DFT results

## Fe2PtPd (Cmmm, #65)
EAM (force field) results
remark: without LO-TO splitting
maximum zone-center phonon frequency (no LO-TO splitting): 259 cm-1

## CuSn2Sb (R-3m, #166)
DFT (PBEsol) results
remark: without LO-TO splitting
maximum zone-center phonon frequency (no LO-TO splitting): 159 cm-1

## Ca2SiO4 (dicalcium silicate) (Fddd, #70)
r2SCAN meta-GGA results
remark: without LO-TO splitting
maximum zone-center phonon frequency (no LO-TO splitting): 930 cm-1

## BaLa2O2 (I4/mmm, #139)
MACE-MPA-0 (machine-learned potential) results
remark: without LO-TO splitting
maximum zone-center phonon frequency (no LO-TO splitting): 347 cm-1

## Rb2Cd2SnTe4 (C2/m, #12)
r2SCAN meta-GGA results
remark: without LO-TO splitting
maximum zone-center phonon frequency (no LO-TO splitting): 162 cm-1

## RbK2NaBr4 (P2/m, #10), on the lattice of RbK2NaI4
r2SCAN meta-GGA results
remark: without LO-TO splitting
maximum zone-center phonon frequency (no LO-TO splitting): 113 cm-1

## ScTiO (P4/nmm)
rVV10 results
remark: without LO-TO splitting
maximum zone-center phonon frequency (no LO-TO splitting): 419 cm-1

## Zn2SnSiBiAs3 (P1)
SevenNet-l3i5 (machine-learned potential) results
remark: without LO-TO splitting
maximum zone-center phonon frequency (no LO-TO splitting): 317 cm-1

## Cs2SnBrCl3I2 (Fmm2), +2% biaxial strain in the (100) plane
r2SCAN meta-GGA results
remark: without LO-TO splitting
maximum zone-center phonon frequency (no LO-TO splitting): 275 cm-1

## AgBO2 (silver metaborate) (I-42d, #122)
PET-MAD-S 1.6 (machine-learned potential) results
remark: without LO-TO splitting
maximum zone-center phonon frequency (no LO-TO splitting): 981 cm-1

## cubic BAs (F-43m), +2% biaxial strain in the (110) plane
HSE06 hybrid DFT results
remark: without LO-TO splitting
maximum zone-center phonon frequency (no LO-TO splitting): 709 cm-1
experiment: unstrained BAs (zinc blende, F-43m): highest zone-centre phonon = 698 cm⁻¹ (single crystal, 294 K, Raman spectroscopy)

## VNi2Al3 (P4/mmm)
PET-OMat-S (machine-learned potential) results
remark: without LO-TO splitting
maximum zone-center phonon frequency (no LO-TO splitting): 339 cm-1

## MoAlO4 (Cmmm)
r2SCAN meta-GGA results
remark: without LO-TO splitting
maximum zone-center phonon frequency (no LO-TO splitting): 864 cm-1

## GaAg3 (Pm-3m, #221)
DFT (PBEsol) results
remark: without LO-TO splitting
maximum zone-center phonon frequency (no LO-TO splitting): 171 cm-1

## Zr3CuAu2Ga3Sn3 (P-1)
r2SCAN meta-GGA results
remark: without LO-TO splitting
maximum zone-center phonon frequency (no LO-TO splitting): 223 cm-1

## Zn2Si (Fm-3m, #225), -1% biaxial strain in the (001) plane
DFT (PBEsol) results
remark: without LO-TO splitting
maximum zone-center phonon frequency (no LO-TO splitting): 261 cm-1